Calculated properties

LiCrF4 [C2, monoclinic] | r2SCAN+U | energy of formation: -3.1 eV/atom
ordered K0.5Na0.5AuO2 [P2/m, monoclinic] | r2SCAN+rVV10 | net moment: 0.0 μB/atom
calcite-type aluminium orthoborate | DFT-PBE | density: 3.49 g/cm³ | energy above competing phases: 33 meV/atom | cohesive energy: 6.49 eV/atom
ThZrO4 [P21/c, monoclinic] | DFT-r2SCAN | energy of formation: -3.9 eV/atom
Ba2SrSi3O9 [P63/m] | DFT-r2SCAN | volume: 16 Å³/atom
Bi2ScGaO6 [Pm] | r2SCAN+rVV10 | volume: 14 Å³/atom
SrCuFeF7 [C2/c, monoclinic] | DFT-r2SCAN | density: 3.96 g/cm³ | energy above competing phases: 47 meV/atom | cohesive energy: 4.49 eV/atom
PtGeTe [P213] | DFT-r2SCAN | bulk modulus: 121 GPa
WFeSi [Pnma, orthorhombic] | DFT-r2SCAN | bulk modulus: 231 GPa
WTe2 [Pmn21] | r2SCAN+rVV10 | volume: 26 Å³/atom
Ba2AcNbO6 [P21/c, monoclinic] | DFT-r2SCAN | net moment: 0.0 μB/atom
LaMoN3 [Pna21, orthorhombic] | DFT-HSE06 | calculated band gap: 1.7 eV
BaTh2Se5 [Pmc21, orthorhombic] | r2SCAN+rVV10 | density: 7.20 g/cm³ | cohesive energy: 5.67 eV/atom
Li7Ti10Ni11Al11 [Pmm2, orthorhombic] | DFT-r2SCAN | volume: 13 Å³/atom
Rb3BAs2 [C2/c, monoclinic] | DFT-PBE | volume: 36 Å³/atom; vs lab value: volume 34.62 Å³/atom (diffraction)
PbLu2Se4 [P2/m, monoclinic] | DFT-HSE06 | calculated band gap: 2.2 eV
Ni2MnGe [I4/mmm, tetragonal] | DFT-r2SCAN | density: 8.43 g/cm³ | energy above competing phases: 11 meV/atom | cohesive energy: 4.40 eV/atom | states at Fermi level: 0.39 per eV per atom
ThIrSb [F-43m] | DFT-HSE06 | calculated band gap: 1.1 eV
K2NiMnCl6 [P4/m] | r2SCAN+U | largest atomic moment: 4.44 μB | magnetisation: 0.00 T | lead of parallel spins over the best other order: -75 meV per magnetic atom
KAsSe2 [Cc] | DFT-r2SCAN | density: 3.53 g/cm³ | energy above competing phases: -20 meV/atom | cohesive energy: 2.92 eV/atom
MgHfF6 [Fm-3m] | DD-RSH-CAM with spin-orbit coupling | calculated band gap: 14.5 eV
TiNi2ZnSb2 [I-42d] | DFT-PBE | energy of formation: -0.4 eV/atom
NaCr5Se8 [C2/m] | DFT-r2SCAN | net moment: 1.1 μB/atom
tantalum tetraboride [Cmcm, orthorhombic] | DFT-r2SCAN | volume: 8 Å³/atom